Computed values

- rhombohedral Hg₅Se₄Te (No. 160), uniaxially strained by +1.2% along [0001]: Stillinger-Weber (force field) volume per atom 29.3 Å³ per atom
- tetragonal Cd₂PbPtSr (No. 107): r2SCAN+SOC volume per atom 25.7 Å³ per atom
- fcc Pb: DFT-PBEsol volume per atom 29.9 Å³ per atom [measured: volume = 30.32 Å³/atom (diffraction)]
- monoclinic Mg₆S₅Te (No. 8): rVV10 volume per atom 25.7 Å³ per atom